Computed values

CsCl-type AgMg, +0.75% biaxial strain in the (111) plane
functional: DFT (PBE)
density of states within about 0.2 eV of the Fermi level: 0.288 states/eV per atom
mean Fermi velocity: 12.83 10⁵ m/s

rutile NbO2 (P4_2/mnm, #136), at 6 GPa
functional: LDA (VWN)
density of states within about 0.2 eV of the Fermi level: 0.482 states/eV per atom

briartite (Cu2FeGeS4)
functional: DFT (PBE)
density of states within about 0.2 eV of the Fermi level: 0.270 states/eV per atom
spin polarisation near the Fermi level: -39.72 %
largest spin moment on one atom: 2.888 μB
experiment: ordered moment 3.5 μB (for Fe, give or take 0.3, at 4.2 K, by neutron diffraction, on a powder)

AgBr2Hg (R3m, #160)
functional: DFT (PBEsol)
density of states within about 0.2 eV of the Fermi level: 0.631 states/eV per atom
mean Fermi velocity: 2.536 10⁵ m/s

LaRu3Si2 (P6/mmm), -1% biaxial strain in the (10-10) plane
functional: PBE+SOC
density of states within about 0.2 eV of the Fermi level: 0.887 states/eV per atom

Sc2SeTe2 (P-6m2, #187), -1% biaxial strain in the (0001) plane
functional: DFT (PBE)
remark: doubtful
density of states within about 0.2 eV of the Fermi level: 0.062 states/eV per atom

AlHf (P-6m2, #187)
functional: DFT (PBE)
density of states within about 0.2 eV of the Fermi level: 1.114 states/eV per atom
mean Fermi velocity: 3.717 10⁵ m/s

AuGa2 (P4/mmm, #123)
functional: WC
density of states within about 0.2 eV of the Fermi level: 0.343 states/eV per atom

Co4Fe2InSb (R-3m, #166), +4.5% shear strain between [11-20] and [1-100]
functional: DFT (PBE)
remark: doubtful
density of states within about 0.2 eV of the Fermi level: 0.701 states/eV per atom
spin polarisation near the Fermi level: -49.55 %

CoFe (Cmmm, #65), -3% biaxial strain in the (001) plane
functional: revPBE
density of states within about 0.2 eV of the Fermi level: 0.797 states/eV per atom
spin polarisation near the Fermi level: -61.53 %
largest spin moment on one atom: 2.629 μB
energy relative to the unstrained cell: 27.54 meV/atom
mean in-plane stress, positive in tension: -13.47 GPa
experiment: unstrained CoFe (CuZn type, Pm-3m): ordered moment 3 μB (for Fe, ordered state)

BiMn (P6_3/mmc, #194)
functional: DFT-LDA
density of states within about 0.2 eV of the Fermi level: 0.636 states/eV per atom
mean Fermi velocity: 4.522 10⁵ m/s
spin polarisation near the Fermi level: -10.50 %
largest spin moment on one atom: 3.249 μB
experiment: ordered moment 3.8 μB (powder, for Mn, 293 K, form factor extrapolated to H = 0, neutron diffraction)

SSeZr2 (Imm2, #44)
functional: DFT (PBEsol)
density of states within about 0.2 eV of the Fermi level: 0.103 states/eV per atom

L21 AlNbRu2
functional: PW91
density of states within about 0.2 eV of the Fermi level: 0.075 states/eV per atom

Bi2CdO4 (I4/mmm), at 4 GPa
functional: LAK
density of states within about 0.2 eV of the Fermi level: 0.047 states/eV per atom

Fe5Ni2Pt (Pm), at 6 GPa
functional: DFT (PBE)
density of states within about 0.2 eV of the Fermi level: 0.952 states/eV per atom
spin polarisation near the Fermi level: -57.43 %
largest spin moment on one atom: 2.641 μB

NbVSiGe (Pmmm)
functional: DFT (PBEsol)
density of states within about 0.2 eV of the Fermi level: 0.653 states/eV per atom
mean Fermi velocity: 4.875 10⁵ m/s

GeS2SnTe2 (Pm, #6), at 6 GPa
functional: rVV10
density of states within about 0.2 eV of the Fermi level: 0.418 states/eV per atom

GeSi3C6 (Cm), +2.4% biaxial strain in the (010) plane
functional: optB88-vdW
density of states within about 0.2 eV of the Fermi level: 0.155 states/eV per atom

AgCuAl (C2/m), +1.5% biaxial strain in the (001) plane
functional: DFT (r2SCAN)
density of states within about 0.2 eV of the Fermi level: 0.228 states/eV per atom
mean in-plane stress, positive in tension: 0.702 GPa

Au2CoCu (C2/m, #12), -1% biaxial strain in the (100) plane
functional: revPBE
density of states within about 0.2 eV of the Fermi level: 0.919 states/eV per atom
mean Fermi velocity: 2.929 10⁵ m/s
spin polarisation near the Fermi level: -68.40 %
largest spin moment on one atom: 1.710 μB

Br3CsHg (Pm-3m, #221)
functional: DFT (PBE)
remark: doubtful
density of states within about 0.2 eV of the Fermi level: 0.129 states/eV per atom

MoNbS4 (P-6m2, #187), -1.2% biaxial strain in the (0001) plane
functional: DFT-LDA
density of states within about 0.2 eV of the Fermi level: 0.413 states/eV per atom
energy relative to the unstrained cell: 4.637 meV/atom
mean in-plane stress, positive in tension: -3.435 GPa

Co4HfSi4Zr (C2/m, #12), +2% biaxial strain in the (010) plane, other dimensions held
functional: WC
density of states within about 0.2 eV of the Fermi level: 0.559 states/eV per atom

SSeTa2 (P-6m2, #187)
functional: DFT (PBE)
density of states within about 0.2 eV of the Fermi level: 0.649 states/eV per atom
mean Fermi velocity: 5.238 10⁵ m/s